Within HSE06@PBE, monoclinic Rb$_{6}$ClBr$_{5}$ (No. 12) (+1% biaxial strain in the (100) plane) is found to have a computed energy gap of 5.2 eV. As measured, LaTa3O9 (perovskite) has a band gap of 3.87 eV. Within PBE, monoclinic LaTa$_{3}$O$_{9}$ (No. 12) is found to have a computed energy gap of 2.3 eV. Measurements on unstrained YPO4 (I41/amd) find a band gap of 8.1 eV. xenotime yttrium(III) phosphate (on the lattice of LuPO4) was studied in PBEsol, where its computed energy gap equals 6.1 eV. Within r²SCAN, InGaAl2Sb4 (P-4m2) is found to have a computed energy gap of 0.8 eV. When MgTe (β, wurtzite, P63mc) at ambient pressure is measured, the band gap is 3.49 eV (direct). Within GW (G₀W₀@LDA), wurtzite magnesium telluride (at 1.5 GPa) is found to have a computed energy gap of 3.6 eV. Within PBEsol, Ru4CoNiAl6 (Cmmm) (+2% biaxial strain in the (001) plane) is found to have a computed energy gap of 0.0 eV. In experiments on CaTiO3 (perovskite), the band gap is 3.5 eV (approximate value). Within LDA, tetragonal calcium titanium trioxide is found to have a computed energy gap of 2.3 eV. tetragonal Sn$_{2}$NbTiO$_{6}$ (No. 107) (+3% biaxial strain in the (001) plane, other dimensions held) was studied in PBEsol, where its computed energy gap equals 0.0 eV. Within PBE, monoclinic Pt$_{2}$Ni$_{2}$SiGe$_{3}$ (No. 6) (-2% biaxial strain in the (001) plane) is found to have a computed energy gap of 0.0 eV. Within HSEsol, orthorhombic Zr$_{3}$TiSe$_{8}$ (No. 38) is found to have a computed energy gap of 1.2 eV. Within HSE06@PBE, α-disodium disulfide (No. 189) (at 0.5 GPa) is found to have a computed energy gap of 1.9 eV. Within HSE06@PBE, cubic double perovskite Rb$_{2}$AgSbBr$_{6}$ is found to have a computed energy gap of 1.6 eV. hexagonal Ni$_{2}$HgSn (No. 183) was studied in SCAN, where its computed energy gap equals 0.0 eV. Within PBEsol0, Li5Cl4Br (I4/mmm) is found to have a computed energy gap of 7.7 eV. monoclinic WMo$_{3}$O$_{12}$ (No. 6) was studied in HSE06, where its computed energy gap equals 2.5 eV. Within WC, NbNi9Ga2 (P4/mmm) (-2% biaxial strain in the (001) plane) is found to have a computed energy gap of 0.0 eV. KScZn2F8 (Cm) was studied in WC, where its computed energy gap equals 4.6 eV. Experimentally, NbFeSb (F-43m) has a band gap of 0.51 eV (at an unstated temperature, from high-temperature transport measurements). Within r²SCAN, cubic niobium iron antimonide (No. 216) is found to have a computed energy gap of 0.7 eV. Experimentally, Nb3Ir (Pm-3n) has a band gap of 0 eV (a metal, no gap). cubic Nb$_{3}$Ir (No. 223) was studied in LDA, where its computed energy gap equals 0.0 eV. As measured, TiO2 (Pbcn) has a band gap of 3.18 eV (powder, nanostructure, valence-loss EELS and UV-VIS diffuse reflectance). columbite titanium(IV) oxide (-1% uniaxial strain along [001]) was studied in r2SCAN0, where its computed energy gap equals 5.3 eV. When unstrained NaCl (Fm-3m) is measured, the band gap is 8.8 eV (single crystal, approximate, from Wannier-Mott exciton series limit). B1 common salt (on the lattice of AgCl) was studied in HSE06, where its computed energy gap equals 6.8 eV. hexagonal yttrium monoaluminate was studied in AM05, where its computed energy gap equals 3.5 eV. Within PBE, PbB2CGe (Ima2) is found to have a computed energy gap of 0.0 eV. PdBr2 (R-3m) was studied in HSE06, where its computed energy gap equals 0.0 eV. Ga2TeS (Fmmm) (at 1.5 GPa) was studied in LDA, where its computed energy gap equals 0.0 eV. In the lab, RuSi0.5Ge0.5 (alloy, P213) shows a band gap of 0.2 eV (electrical transport). Within PBE, monoclinic Ru$_{2}$GeSi (No. 4) (remark: doubtful: the gap is so narrow that the bands may be crossed or inverted) is found to have a computed energy gap of 0.1 eV. Measurements on WS2 (P63/mmc) find a band gap of 1.35 eV (layer-type). hexagonal tungsten(IV) sulfide (No. 194) was studied in HSE06, where its computed energy gap equals 1.4 eV. Within PBE0, monoclinic indium tribromide (No. 14) is found to have a computed energy gap of 4.2 eV. LaScFe4 (F-43m) was studied in revPBE, where its computed energy gap equals 0.0 eV. trigonal Pb$_{2}$Hg$_{2}$S$_{3}$Se (No. 156) was studied in GLLB-SC, where its computed energy gap equals 1.0 eV. As measured, Mg0.2Zn0.8O (wurtzite, P63mc) has a band gap of 3.58 eV (film, 300 K, UV-Vis transmittance and reflectance). monoclinic MgZn$_{4}$O$_{5}$ (No. 12) (+1.5% uniaxial strain along [001]) was studied in HSE06@PBE, where its computed energy gap equals 3.2 eV. tetragonal TiNiSi$_{2}$ (No. 123) (+0.75% biaxial strain in the (110) plane) was studied in PBEsol, where its computed energy gap equals 0.0 eV.